Simulation summary

r2SCAN gives CaBiSbO₄ [Cm] a bulk modulus of 47 GPa. PET-OMat-S (machine-learned potential) predicts that Mo₂Cr₃C₂ [C2/m] has a bulk modulus of 298 GPa. r²SCAN+D3(BJ) gives GeS2 [P42/nmc] a bulk modulus of 34 GPa. As measured, GeS2 (amorphous) has a bulk modulus of 13.5 GPa. PBEsol predicts that ordered PdNiSn₀.₂₅Ge₀.₇₅ [Fmm2] has a bulk modulus of 176 GPa. r2SCAN gives BaHBr2 [P2/m] a bulk modulus of 27 GPa. EAM (force field) gives Co₄PdPt₄Ni₄ [I4/m] a bulk modulus of 203 GPa. SevenNet-0+D3(BJ) (machine-learned potential) gives ordered Mg₀.₂₅Cd₀.₆₂₅Hg₀.₁₂₅Te [Cm] a bulk modulus of 39 GPa. PET-MAD-S 1.6 (machine-learned potential) gives Cs5F4Cl [C2/m] a bulk modulus of 20 GPa. SevenNet-l3i5 (machine-learned potential) gives Pt3AgCu4 [Pmm2] a bulk modulus of 171 GPa. r2SCAN gives strontium orthostannate [Fddd] a bulk modulus of 78 GPa. As measured, Sr2SnO4 (I4/mmm) has a bulk modulus of 122 GPa (powder, synchrotron XRD in a diamond anvil cell). PET-OMat-S (machine-learned potential) predicts that Hf4Ni4Si5Ge3 [Cm] has a bulk modulus of 149 GPa. PBEsol predicts that Ti₂Nb₂MoNi [P4mm] has a bulk modulus of 176 GPa. SevenNet-0 (machine-learned potential) gives MgYAuCu [F4̄3m] a bulk modulus of 75 GPa. EAM (force field) gives PtCuAl₆ [Pmmm] a bulk modulus of 92 GPa. PBEsol predicts that SrCa3Pd4P4 [Pmm2] has a bulk modulus of 86 GPa. MACE-MPA-0 (machine-learned potential) gives Sn2GeSi2 [C2/m] a bulk modulus of 59 GPa. PET-MAD-S 1.6 (machine-learned potential) gives RuBi2 [Pnnm] a bulk modulus of 102 GPa. PET-OMat-S (machine-learned potential) gives ordered BaSb₀.₇₅As₀.₂₅ [P1] a bulk modulus of 27 GPa. r2SCAN gives CaPdGa₂Si [C2] a bulk modulus of 89 GPa. HSE06 gives MnFe₅ [P6/mmm] a bulk modulus of 332 GPa. r2SCAN gives ordered Sr₂AlGeAs₀.₅P₀.₅ [Pm] a bulk modulus of 38 GPa. PBEsol predicts that Sc2Co3Pt [R-3m] has a bulk modulus of 168 GPa. PBEsol gives Ti6MoCo5 [Cmmm] a bulk modulus of 195 GPa. PET-MAD-S 1.6 (machine-learned potential) predicts that Hf4TiN4 [I4/m] has a bulk modulus of 212 GPa.